Benchmark for Sr2CuInO3Se (P4/nmm)

Lattice constant a: calculated: HSE06 4.124 Å | experiment: 4.126 Å (powder XRD)
Band gap: calculated: r2SCAN+D3(BJ) 0.88 eV; GW (G0W0 from r2SCAN) 1.47 eV; HSE06 1.61 eV; PBEsol+U 0.86 eV; HISS+SOC 2.18 eV; PBEsol 0.43 eV; r2SCAN 0.89 eV; evGW0@r2SCAN 1.51 eV | experiment: 1.88 eV (powder, diffuse reflectance)
Lattice constant c: calculated: HSE06 15.89 Å | experiment: 15.821 Å (powder XRD)